Computed values

* Li$_{2}$SrGeS$_{4}$ in I$\bar{4}$2m: LDA V/N 19.7 A^3/atom [experimental value: volume = 20.73 Å³/atom (293 K, diffraction)]
* B2 RuGa: PET-OMat-S (machine-learned potential) V/N 13.9 A^3/atom [experimental value: volume = 13.64 Å³/atom (diffraction)]
* L12 PdFe3 in Pm-3m: MACE-MPA-0 (machine-learned potential) V/N 13.0 A^3/atom [experimental value: volume = 13.91 Å³/atom (diffraction)]
* Al$_{2}$Cu in P$\bar{3}$m1: EAM (force field) (remark: doubtful: it relaxed to a cell whose proportions differ from the given one's by over 8%) V/N 15.2 A^3/atom [experimental value: Al2Cu (I4/mcm): volume = 14.96 Å³/atom (diffraction)]
* Ga$_{3}$PAs$_{2}$ in Pmm2, +2% (100) biaxial strain: PET-OMat-S (machine-learned potential) V/N 23.5 A^3/atom
* hafnium titanate (HfTiO$_{4}$) in I$\bar{4}$m2, 5 GPa: PBE+U V/N 12.9 A^3/atom
* WRu3O8 in Pmmm: r2SCAN V/N 10.7 A^3/atom
* molybdenum phosphide (MoP) in P$\bar{6}$m2, -1% (0001) biaxial strain: PET-MAD-S 1.6 (machine-learned potential) V/N 14.2 A^3/atom [experimental value: unstrained MoP (P-6m2): volume = 14.35 Å³/atom (diffraction)]